First-principles data

| formula | space group | system | measured | theory | remark | result |
|---|---|---|---|---|---|---|
| CuAuGaBO₄ | #82 | - | - | MACE-MPA-0 (machine-learned potential) | - | atomic volume 11.0 Å^3/atom |
| CsKIn2O2 | Cm | +2.4% shear strain between [001] and [010] | - | HSE06 | - | lowest q = 0 optical phonon frequency ν_opt (minus sign if imaginary) 50.26 cm^-1 |
| NaNbN₂ | #166 | - | a = 3.144, c = 16.942 Å (single crystal, single-crystal diffraction) | PBEsol | - | ρ 5.077 g/cm³; ⟨d_NN⟩ 2.197 Å; a 3.108 Å; lattice constant c 16.89 Å; average of the 6 shortest interatomic distances from the Nb site 2.099 Å |
| TiAl₂Si | #119 | - | - | PBEsol | doubtful | phonon-limited basal-plane resistivity at 300 K 29.11 uOhm cm; phonon contribution to the c-axis resistivity at 300 K 66.96 uOhm cm; λ_ep 0.149; electron mean free path (EMFP) at 300 K 15.15 nm |